DFT results

1. CdMg₄S₄Te (space group I4/m): SevenNet-l3i5 (machine-learned potential) (remark: without LO-TO splitting) highest phonon wavenumber at q = 0 (without LO–TO splitting) 276 cm-1
2. Ti5Co (space group Cmmm): HSE calculated band gap Eg 0.00 eV
3. Cs2Li2NiPdSe4 (space group Pmm2): CAM-B3LYP calculated band gap Eg 4.05 eV
4. zinc aluminum hafnium nitride (ZnAl₂HfN₄) (space group I4̄2m): LDA directionally averaged hole effective mass (harmonic mean) 2.009 mₑ, Hill shear modulus 73.44 GPa, VRH Young's modulus 195.2 GPa, C11 236.4 GPa, C12 160.7 GPa
5. intermetallic Pt₂Ni₃CoAl₆ (space group Amm2): rev-vdW-DF2 net magnetization 0.04 μB per atom
6. platinum gold antimonide (PtAuSb₂) (space group P3̄m1), fixed PtAuBi₂ cell: HSE calculated band gap Eg 0.00 eV
7. In3TeSeS2 (space group P1): PET-MAD-S 1.6 (machine-learned potential) ΔE relative to the P1̄ ordered structure (80% unlike pairs) -0.318 meV per atom
8. intermetallic Rh₅Cu₂ (space group Immm), +2.4% axial strain in the [001] direction: SCAN+rVV10 calculated band gap Eg 0.00 eV
9. Al8Ge (space group I4/mmm): HSE (remark: without LO-TO splitting) highest phonon wavenumber at q = 0 (without LO–TO splitting) 287 cm-1
10. Ta2CrCo (space group P4/mmm): OFR2 mean density of states in a window of roughly ±0.2 eV centred on EF 0.788 states/eV per atom, average electron speed at the Fermi level 3.108 10⁵ m/s
11. intermetallic CsBi₂ (space group Fd3̄m), fixed RbBi₂ cell: MACE-MPA-0 (machine-learned potential) aggregate compressional wave velocity VP 2.579 km/s, shear sound speed (polycrystalline) 1.261 km/s, Debye temperature from elastic constants 125.3 K; vs observed: unstrained CsBi2 (Fd-3m): Debye temperature = 123 K (single crystal, calorimetric, low-temperature specific heat)
12. SbOBr (space group P4/nmm), +1.5% biaxial strain in the (001) plane: r2SCAN+rVV10 average electron effective mass 0.36 mₑ
13. intermetallic Fe₅Pt₄Ni (space group P4/mmm), -1.5% axial strain in the [001] direction: GGA-PBEsol net magnetization 1.61 μB per atom
14. B₂F₂O₃Sn (space group P31m): EV93 calculated band gap Eg 4.91 eV; vs observed: band gap = 5.1 eV (powder, UV-vis reflectance)
15. CdMnSSe (space group Pmm2): TM net magnetization 1.25 μB per atom
16. calcium gold phosphide (CaAu₄P₂) (space group Cmmm): r²SCAN volume 18.4 Å³/atom
17. TaV5C4 (space group P4/m): SevenNet-l3i5 (machine-learned potential) E_f -0.29 eV/atom
18. As₂GeO₈Pb (space group C2/m): HSE volume 13.5 Å³/atom
19. Br₆PdS₂ (space group P1̄): HSE calculated band gap Eg 2.11 eV
20. intermetallic Sc₂Zn₅Pb (space group Amm2): MACE-MPA-0 (machine-learned potential) (remark: doubtful: it relaxed to a cell whose proportions differ from the given one's by over 8%) lowest optical phonon frequency at Γ (imaginary shown as negative) 57.65 cm-1
21. copper indium aluminum telluride (CuIn₄AlTe₈) (space group P4̄2m): B3LYP calculated band gap Eg 1.40 eV
22. lead tin selenide (Pb₇SnSe₈) (space group Fm3̄m), +1% (001) biaxial strain, out-of-plane dimension fixed: GFN1-xTB (tight binding) ΔE vs. the undeformed cell 4.424 meV per atom, avg. in-plane stress (+ = tension) 2.732 GPa
23. yttrium scandium zinc nitride (Y₃Sc₃Zn₂N₂) (space group R3̄m): r²SCAN mean density of states in a window of roughly ±0.4 eV centred on EF 0.665 states/eV per atom
24. SSe₇Sn₂Ti₂ (space group P3m1): r2SCAN+D3(BJ) calculated band gap Eg 0.00 eV